First-principles data

Calculations on LuTaO4 (Cmc2_1) with DFT-PBEsol yield a cell volume per atom of 13.0 Å3/atom. In experiments on LuTaO4 (P2/c), the volume is 11.92 Å³/atom (diffraction).
Calculations on MgTi3Ru4 (R-3m) (-1% biaxial strain in the (0001) plane) with PET-OMat-S (machine-learned potential) yield a cell volume per atom of 14.5 Å3/atom.
Calculations on Pd2AuTl (P4_2/mmc) (under 6 GPa pressure) with DFT-PBEsol yield a cell volume per atom of 16.3 Å3/atom.
Calculations on paratellurite (TeO2) (biaxially strained by +3% in the (001) plane) with DFT-HSE06 yield a cell volume per atom of 16.0 Å3/atom. Experiment gives unstrained TeO2 (P41212) a volume of 14.66 Å³/atom (diffraction).